Compound; Space group; System; Theory; Atomic volume [Å^3/atom]; measured
NbW2CN2; Cm; +1.5% biaxial strain in the (001) plane; GGA-PBEsol; 10.5; -
MoNbN2; P-3m1; -; GGA-PBE; 10.5; -
Ga3Sc2YN6; C2; (010) biaxial strain, ε = +1%; PET-OMat-S+D3(BJ) (machine-learned potential); 11.2; -
TaNbP2; Pmma; -; SevenNet-l3i5 (machine-learned potential); 16.1; -
In4Ag3; I4/mmm; ε_[001] = +1.5%, uniaxial; r²SCAN; 22.0; -
magnesium metastannate; R32; ε_[11-20] = +2.4%, uniaxial; GGA-PBEsol; 11.4; -
FeMnLi2O4; P2; -; PET-OMat-S (machine-learned potential); 9.5; -
SnTiS4; P-3m1; (0001) biaxial strain, ε = +1.6%; SevenNet-0+D3(BJ) (machine-learned potential); 20.7; -
Al6TaTi; Cmmm; (010) biaxial strain, ε = +3%; GGA-PBEsol; 16.3; -
Be3InPBi2; P-6m2; -; r²SCAN; 21.9; -
Pb2SSe; R-3m; at 1.5 GPa; PET-OMat-S (machine-learned potential); 27.7; -
Ta2Se8I; I422; (001) biaxial strain, ε = +0.8%; GGA-PBEsol; 26.7; -
Ba3N; P63/mcm; ε_[0001] = +1%, uniaxial; PBE+D3; 45.1; -
dimolybdenum carbide; Pbcn; ε_[100] = +3%, uniaxial; GGA-PBE; 12.6; -
GeSi2P4; P21/m; (100) biaxial strain, ε = +2.4%; PET-OMat-S (machine-learned potential); 23.1; -
Sn2OF2; C2/m; (001) biaxial strain, ε = +1%; rev-vdW-DF2; 18.9; unstrained Sn2OF2 (C2/m): volume = 18.87 Å³/atom (diffraction)
thallium monoselenide; P63/mmc; starting prototype: NiAs; LDA; 25.5; TlSe (I4/mcm): volume = 28.02 Å³/atom (diffraction)
cubic perovskite sodium tantalate; -; -; SevenNet-0 (machine-learned potential); 12.6; volume = 12.15 Å³/atom (diffraction)
NbTaC2; P-6m2; -; GGA-PBE; 13.2; -
WReO6; P4/mmm; +1.5% biaxial strain in the (001) plane; SevenNet-0 (machine-learned potential); 14.4; -
Pb5STe4; I4/mmm; P = 0.5 GPa; PET-OMat-S (machine-learned potential); 33.4; -
FePtNi3; I4mm; +2% biaxial strain in the (001) plane; GGA-PBE; 12.3; -
Bi2Mg; Cmcm; -; GGA-PBEsol; 27.4; -
rocksalt lithium hydride; -; -; r²SCAN; 8.0; volume = 8.16 Å³/atom (diffraction)